Computed values

Crystal, Space group, Case, Theory, Remark, Result, expt.
(111) cubic RhAl₃ surface, Pm-3m, 13.3 Å thin film, WC, -, density of states within about 0.2 eV of the Fermi level 0.288 states/eV per atom, -
BiSb3Se3Te3, Pm, "neutral Te vacancy (next to 1 Bi and 2 Sb), 40-atom cell", HSE06@PBE, -, calculated widest gap near the Fermi level 0.501 eV; calculated gap between filled and empty levels 0.501 eV, -
γ-HMnO2, P21/c, "Cl substituting for O (3-fold site), 1 in 16", PBEsol, -, substitution energy 3.07 eV, -
orthorhombic In₂GaAsSb₂, Pmn2₁, "substitutional Sn on the As site, 1/4 substitution", LAK, doubtful: it includes the strain energy of another functional's geometry, substitution energy 1.34 eV, -
Ga4SnO8, C2/m, "Al substituting for Ga (4-fold site), 1 in 8", PBEsol, -, lattice constant a 12.11 Å; lattice constant b 3.095 Å; lattice constant c 9.577 Å; mean distance from the doped site to its 4 nearest neighbours 1.784 Å; change in volume per atom -0.889 %, -
α-SnSe, Pnma, -, GLLB-SC, doubtful, calculated band gap 1.54 eV, "band gap 0.96 eV (orthorhombic alpha-SnSe, single crystal, 300 K)"
HfZrAl, Ima2, "W substituting for Zr, 25% W", r2SCAN, -, density of states within about 0.4 eV of the Fermi level 0.671 states/eV per atom, -
(010) monoclinic AlGa₂B₃N₆ surface, Cm, 4.3 Å thin film, LDA, -, ionization potential 5.21 eV, -